Simulation summary

## Ta6C5 (space group C2/m)
GGA-PBEsol results
formation enthalpy: -0.71 eV per atom

## YAu2 (space group I4/mmm)
MACE-MPA-0 (machine-learned potential) results
formation enthalpy: -0.86 eV per atom
measured: formation enthalpy -253.8 kJ/mol (high-temperature direct synthesis calorimetry)

## AgCuPdSn (space group Pm)
vdW-DF-cx results
formation enthalpy: -0.14 eV per atom

## CsTlBr3 (space group Pm-3m)
PBE+D3(BJ) results
formation enthalpy: -1.32 eV per atom

## WSi2 (space group Fm-3m)
GGA-PBE results
remark: doubtful: it includes the strain energy of another functional's geometry
formation enthalpy: 0.54 eV per atom
measured: WSi2 (I4/mmm): formation enthalpy -22.168 kcal/mol (298 K)

## K2PbSnCl6 (space group P4/mmm)
r2SCAN+rVV10 results
formation enthalpy: -1.61 eV per atom

## Ba2MnVO6 (space group Pmm2)
r²SCAN results
remark: doubtful: it includes the strain energy of another functional's geometry
formation enthalpy: -2.76 eV per atom

## FeCoSi4 (space group Fd-3m)
MACE-MPA-0 (machine-learned potential) results
formation enthalpy: -0.39 eV per atom

## HfGeSi2O8 (space group P3)
r²SCAN results
formation enthalpy: -2.82 eV per atom

## BaBSiH (space group P3m1)
GGA-PBEsol results
formation enthalpy: -0.20 eV per atom

## AuNiSe2 (space group Amm2)
GGA-PBEsol results
remark: doubtful
formation enthalpy: 0.09 eV per atom

## MnFeGa2 (space group P4/mmm)
GGA-PBE results
remark: doubtful: it includes the strain energy of another functional's geometry
formation enthalpy: -0.07 eV per atom

## epsilon-ZrH2
GGA-PBEsol results
remark: doubtful: it includes the strain energy of another functional's geometry
formation enthalpy: -0.68 eV per atom
measured: formation enthalpy -40.4 kcal/mol (single crystal, 298.15 K)

## Al2SiO5 (space group C2/c)
GGA-PBE results
formation enthalpy: -2.82 eV per atom
measured: Al2SiO5 (sillimanite, Pnma): formation enthalpy -623.7 kcal/mol (298 K)

## TiSi3C4 (space group P3m1)
LDA results
formation enthalpy: -0.18 eV per atom

## Sn5Ge3O8 (space group Cm)
SevenNet-l3i5 (machine-learned potential) results
remark: doubtful: it includes the strain energy of another functional's geometry
formation enthalpy: -1.18 eV per atom

## V3Te2Se (space group P-6m2)
GGA-PBEsol results
formation enthalpy: -0.10 eV per atom

## Sn2ZnO3 (space group Cmm2)
PBE+D3(BJ) results
formation enthalpy: -1.21 eV per atom

## fluorite-type PtIn2
PET-MAD-S 1.6 (machine-learned potential) results
formation enthalpy: -0.61 eV per atom

## InGe (space group P63/mmc)
GGA-PBEsol results
formation enthalpy: 0.22 eV per atom

## Ba3ZrSn2O9 (space group Cmmm)
GGA-PBE results
formation enthalpy: -2.56 eV per atom

## In2Ga3NAs4 (space group R3m)
SevenNet-l3i5+D3(BJ) (machine-learned potential) results
formation enthalpy: -0.15 eV per atom

## super-tetragonal BiFeO3
rev-vdW-DF2 results
remark: not the ground state
formation enthalpy: -1.32 eV per atom

## EuZrS2F2 (space group P4mm)
SevenNet-0 (machine-learned potential) results
formation enthalpy: -2.54 eV per atom